DFT results

MACE-MPA-0 (machine-learned potential) predicts that rhombohedral InScZnO<sub>4</sub> [R3m] has a stiffness matrix element C44 of 48.34 GPa, a Hill-averaged Poisson ratio of 0.335, a longitudinal acoustic velocity (polycrystalline average) of 6.202 km/s, a polycrystalline transverse sound velocity of 3.092 km/s and a Debye temperature from elastic constants of 438.2 K.
PET-MAD-S 1.6 (machine-learned potential) predicts that rhombohedral InGa<sub>2</sub>Al<sub>2</sub>Sb<sub>5</sub> [R3m] has a stiffness matrix element C44 of 22.04 GPa.
revPBE+D3(BJ) predicts that trigonal Te has a stiffness matrix element C44 of 58.21 GPa, a Hill-averaged Poisson ratio of 0.220, a longitudinal acoustic velocity (polycrystalline average) of 3.412 km/s, a polycrystalline transverse sound velocity of 2.045 km/s and a Debye temperature from elastic constants of 213.0 K. In the lab, Te (P3221) shows a C44 of 31.4 GPa (trigonal, single crystal), a Poisson's ratio of 0.33 (hexagonal), a longitudinal speed of sound of 2610 m/s (hexagonal, 293 K), a transverse speed of sound of 1.41 km/s (polycrystal, 98% dense, ultrasonic pulse-echo) and a Debye temperature of 152 K (calorimetric, low-temperature limit).
DFT (PBEsol) gives Ga5InAs6 [P3m1] a stiffness matrix element C44 of 33.20 GPa, a Hill-averaged Poisson ratio of 0.264, an empirical-model Hv of 5.590 GPa, a longitudinal acoustic velocity (polycrystalline average) of 4.671 km/s, a polycrystalline transverse sound velocity of 2.644 km/s and a Debye temperature from elastic constants of 304.1 K.
PET-OMAD-S (machine-learned potential) gives ZnHgAsBr [R3m] a stiffness matrix element C44 of 7.82 GPa.
DFT (PBEsol) predicts that tetragonal AgCu<sub>2</sub>N [P4/mmm] has a stiffness matrix element C44 of 12.22 GPa and a Hill-averaged Poisson ratio of 0.362.
DFT (PBEsol) gives Cu3Au-type PtCu<sub>3</sub> a stiffness matrix element C44 of 97.84 GPa, a Hill-averaged Poisson ratio of 0.355, a longitudinal acoustic velocity (polycrystalline average) of 4.687 km/s, a polycrystalline transverse sound velocity of 2.222 km/s and a Debye temperature from elastic constants of 322.2 K.
DFT-LDA predicts that Ga2TeSe [P-6m2] has a stiffness matrix element C44 of 10.06 GPa and a Hill-averaged Poisson ratio of 0.260.
SevenNet-0 (machine-learned potential) predicts that Sr2HfTiO6 [P4/m] has a stiffness matrix element C44 of 94.16 GPa, a Hill-averaged Poisson ratio of 0.251, a longitudinal acoustic velocity (polycrystalline average) of 6.801 km/s, a polycrystalline transverse sound velocity of 3.921 km/s and a Debye temperature from elastic constants of 549.3 K.
DFT (PBE) gives B2 AgCd a stiffness matrix element C44 of 45.75 GPa.
PET-OMat-S (machine-learned potential) predicts that tetragonal PbZnSSe [P4/mmm] has a stiffness matrix element C44 of 20.41 GPa, a Hill-averaged Poisson ratio of 0.289, a longitudinal acoustic velocity (polycrystalline average) of 3.640 km/s, a polycrystalline transverse sound velocity of 1.984 km/s and a Debye temperature from elastic constants of 228.0 K.
MACE-MPA-0 (machine-learned potential) gives hexagonal MgCo<sub>6</sub>Si<sub>6</sub> [P6/mmm] a stiffness matrix element C44 of 74.69 GPa, a Hill-averaged Poisson ratio of 0.282, a longitudinal acoustic velocity (polycrystalline average) of 7.170 km/s, a polycrystalline transverse sound velocity of 3.950 km/s and a Debye temperature from elastic constants of 573.3 K.
PET-OMat-S (machine-learned potential) predicts that rhombohedral Nb<sub>2</sub>Ru<sub>3</sub>Ag [R-3m] has a stiffness matrix element C44 of 77.45 GPa, a Hill-averaged Poisson ratio of 0.337, a longitudinal acoustic velocity (polycrystalline average) of 5.577 km/s, a polycrystalline transverse sound velocity of 2.762 km/s and a Debye temperature from elastic constants of 365.3 K.
PET-OMat-S (machine-learned potential) predicts that Cd5MgS2Se4 [P3m1] has a stiffness matrix element C44 of 14.34 GPa, a Hill-averaged Poisson ratio of 0.347, a longitudinal acoustic velocity (polycrystalline average) of 3.789 km/s, a polycrystalline transverse sound velocity of 1.835 km/s and a Debye temperature from elastic constants of 201.9 K.
SevenNet-l3i5 (machine-learned potential) gives trigonal Ga<sub>6</sub>As<sub>2</sub>PSb<sub>3</sub> [P31m] a stiffness matrix element C44 of 21.51 GPa.
PET-OMat-S (machine-learned potential) gives rhombohedral Co<sub>2</sub>Cu<sub>3</sub>Al<sub>2</sub> [R3m] a stiffness matrix element C44 of 49.86 GPa, a Hill-averaged Poisson ratio of 0.334, a longitudinal acoustic velocity (polycrystalline average) of 5.365 km/s, a polycrystalline transverse sound velocity of 2.682 km/s and a Debye temperature from elastic constants of 387.0 K.